Calculated properties

Ti3Mo5 (P4/mmm); PET-MAD-S 1.6 (machine-learned potential); lowest zone-center optical phonon frequency (negative if imaginary) 60.55 cm⁻¹
BaMgAgGa intermetallic (R3m); r2SCAN meta-GGA; average DOS within approximately ±0.2 eV of the Fermi level 0.599 states/eV per atom; mean Fermi speed 3.620 10⁵ m/s
elpasolite Cs2KAlF6 (Fm-3m); r2SCAN meta-GGA; calculated lowest direct bandgap 7.972 eV
cesium iron selenide (Cs2FeSe2) (Ibam); HSE06 hybrid DFT; V/N 36.3 Å3/atom
lutetium zirconium iron germanide (LuZrFeGe2) (C2/m); TM; average DOS within approximately ±0.2 eV of the Fermi level 0.659 states/eV per atom
Zr6CuGa2 intermetallic (P-62m); r2SCAN meta-GGA; formation energy -0.36 eV atom⁻¹
CsAgO (I4/mmm); CAM-B3LYP; calculated VBM–CBM gap 5.62 eV
Ag5Cu3 intermetallic (I4mm), -1% [100] uniaxial strain; PET-OMAD-S (machine-learned potential); strain energy per atom 0.386 meV per atom; σ_uniaxial (tensile > 0) -0.785 GPa
K3Ag3SbAs (R3m), at p = 6 GPa; HSE06 hybrid DFT; calculated lowest direct bandgap 1.460 eV; median optical excitation energy 3.636 eV
strontium gallium germanide (SrGa4Ge3) (P4/mmm); r2SCAN meta-GGA; average DOS within approximately ±0.2 eV of the Fermi level 0.441 states/eV per atom
La4TaAs2Te (P2/m); HSE06 hybrid DFT (remark: doubtful: the run may have ended in a false, metastable or unconverged electronic or spin state); average DOS within approximately ±0.2 eV of the Fermi level 0.704 states/eV per atom; VRH shear modulus G 24.54 GPa; E_Hill 64.49 GPa
magnesium lanthanum nickel arsenide (MgLaNi2As2) (P-3m1); RPA@r²SCAN; formation energy -0.83 eV atom⁻¹
RhInCu2 (Pmm2); r²SCAN+SOC; average DOS within approximately ±0.2 eV of the Fermi level 0.427 states/eV per atom
AuRhGeS4 (Imma); r2SCAN meta-GGA; calculated density 6.405 g/cm3; average distance from each atom to its closest neighbor 2.383 Å; cell parameter a 7.184 Å; b 7.232 Å; c lattice constant 9.996 Å; Au-site bond length averaged over the 4 nearest neighbours 2.428 Å
yttrium gallium tin nitride (Y2Ga2Sn2N) (I4/mmm); DFT (PBEsol); formation energy -0.55 eV atom⁻¹
InAl2GaP3Sb (Ima2); DFT (PBEsol); V/N 23.5 Å3/atom
Pd8Cu intermetallic (I4/mmm); DFT (PBEsol) (remark: without LO-TO splitting); highest optical phonon frequency at Γ 213 cm⁻¹
MnRh5Cu2 (I4/mmm), -0.8% biaxial strain in the (100) plane; HSE06 hybrid DFT (remark: doubtful); V/N 13.3 Å3/atom
copper zinc vanadium sulfide (Cu2ZnVS4) (I-42m), constrained to the Cu2ZnSnS4 lattice; r2SCAN meta-GGA; average distance from each atom to its closest neighbor 2.316 Å; V-site bond length averaged over the 4 nearest neighbours 2.288 Å
CaMoO4 (calcium molybdate) (P4/nbm); DFT (PBEsol); V/N 12.6 Å3/atom; vs experiment: CaMoO4 (I41/a): volume 12.98 Å³/atom (diffraction)
YZnAl intermetallic (Imm2); PET-MAD-S 1.6 (machine-learned potential); V/N 20.4 Å3/atom
SbGa3Se4Te2 (Cm); PET-OMAD-S+D3(BJ) (machine-learned potential) (remark: without LO-TO splitting); highest optical phonon frequency at Γ 270 cm⁻¹
Co5Mo3 (P4/mmm); r²SCAN+SOC (remark: not the ground state; doubtful); average DOS within approximately ±0.2 eV of the Fermi level 0.760 states/eV per atom
titanium gallium nitride (Ti3GaN2) (P63/mmc); r²SCAN+SOC (remark: doubtful: it includes the strain energy of another functional's geometry); formation energy -1.53 eV atom⁻¹
PbNi2Br6 (P-31m); r²SCAN+rVV10; elastic constant C33 23.57 GPa; elastic constant C44 1.90 GPa; maximum local spin moment 1.553 Bohr magnetons; ν (Hill average) 0.340
LaCuCdAs2 (P3m1); vdW-DF2 (remark: doubtful: the gap is so narrow that the bands may be inverted); direction-averaged hole mass mh (harmonic mean) 0.111 m0
scandium indium gallium nitride (Sc2InGa2N5) (R3m), at p = 1.5 GPa; DFT-LDA; calculated lowest direct bandgap 1.126 eV
calcium zinc telluride (Ca4ZnTe5) (R-3m); PET-MAD-S 1.6 (machine-learned potential); elastic constant C44 19.93 GPa; ν (Hill average) 0.417; polycrystalline P-wave velocity 3.346 km/s; transverse elastic wave velocity in the polycrystal 1.261 km/s; θD from the mean sound velocity 136.1 K
C10H10Cl2HgN6O2 (P-1), at 1.5 GPa; r²SCAN+rVV10; V/N 10.0 Å3/atom; vs experiment: C10H10Cl2HgN6O2 (P-1) at ambient pressure: volume 11.54 Å³/atom (298 K, diffraction)
In5Br4I (C2/m), +1.2% shear, axes [001] and [010]; r2SCAN meta-GGA; strain energy per atom 0.190 meV per atom; stress in shear 0.135 GPa
Cd3PtGa3Ge2 (P-62m), on the lattice of Mg3PtGa3Ge2; DFT (PBEsol) (remark: doubtful); average DOS within approximately ±0.2 eV of the Fermi level 0.380 states/eV per atom
Co3Ni3Ru2 intermetallic (Pmmm); HSE06 hybrid DFT; magnetic moment 1.42 μ_B/atom